Computed values

Within rVV10, hexagonal S₂V [No. 186] (remark: without LO-TO splitting) is found to have a top zone-centre optical mode of 413 1/cm. When S2V (P-3m1) is measured, the highest zone-centre phonon is 390 cm⁻¹ (powder, 5 K, far-infrared absorption in a CsI pellet).

Within DFT-r2SCAN, ZrAu2Al [Fm-3m] is found to have a calculated band gap E_g of 0.00 eV.

Within rVV10, monoclinic AuCu₃F₈ [No. 12] (remark: not the ground state) is found to have a calculated band gap E_g of 0.20 eV.

Within PET-OMat-S (machine-learned potential), hexagonal GeNbNi [No. 189] (remark: without LO-TO splitting) is found to have a top zone-centre optical mode of 283 1/cm.

tetragonal CdCrSn [No. 129] was studied in DFT (LDA), where its total magnetic moment per atom equals 0.00 μ_B/atom.

hexagonal Cu₃Si₂Sr [No. 191] was studied in DFT-r2SCAN, where its electronic DOS in a window of about ±0.2 eV centered on the Fermi energy equals 0.357 states/eV per atom, its orientationally averaged unscreened plasma frequency equals 5.744 eV, its ab-plane unscreened plasma frequency equals 5.322 eV, its c-axis Drude plasma frequency equals 6.506 eV, its mean ρ_0 × λ over crystal directions equals 11.51 10⁻¹⁶ Ω m² and its basal-plane ρλ equals 12.58 10⁻¹⁶ Ω m².

monoclinic Cu₂Te₃Zr [No. 12] (at 4 gigapascals) was studied in DFT (LDA), where its electronic DOS in a window of about ±0.4 eV centered on the Fermi energy equals 0.149 states/eV per atom.

trigonal AgF₆MgNa [No. 149] (lattice fixed to that of NaMgCuF₆) was studied in r²SCAN+SOC (remark: doubtful: a missing or small moment may come from starting with too little spin, or none), where its electronic DOS in a window of about ±0.2 eV centered on the Fermi energy equals 1.124 states/eV per atom.

Within DFT-HSE06, orthorhombic AlLaS₂ [No. 31] is found to have an atomic volume of 21.6 A^3/atom.

orthorhombic As₂B₃Sb [No. 44] was studied in DFT-PBEsol, where its wavenumber of the lowest-lying optical phonon at the Brillouin zone centre (negative if imaginary) equals 139.2 1/cm.

rhombohedral Li₄RaSb₂ [No. 166] was studied in PBEsol+SOC, where its atomic volume equals 24.9 A^3/atom.

Within SevenNet-0 (machine-learned potential), cubic Cu₄PdSr [No. 216] is found to have a G_H of 19.72 GPa, a VRH Young's modulus of 55.41 GPa, a second-order elastic constant C11 of 120.8 GPa, a second-order elastic constant C12 of 85.55 GPa, a second-order elastic constant C44 of 21.24 GPa and a Poisson's ratio ν_H in the Hill approximation of 0.405.

Within DFT-r2SCAN, rhombohedral Al₄PbSSb₄ [No. 160] (lattice fixed to that of CdAl₄Sb₄S) (remark: without LO-TO splitting) is found to have a top zone-centre optical mode of 459 1/cm.

Within DFT-PBEsol, tetragonal KMgNaTe₂ [No. 119] is found to have a second-order elastic constant C44 of -0.57 GPa.

In5PAs3Sb [Imm2] was studied in PET-MAD-S 1.6+D3(BJ) (machine-learned potential), where its Debye temperature Θ_D from the average sound velocity equals 228.0 K.

Within DFT-PBEsol, cubic CuHf₃N₄ [No. 221] (remark: without LO-TO splitting) is found to have a top zone-centre optical mode of 559 1/cm.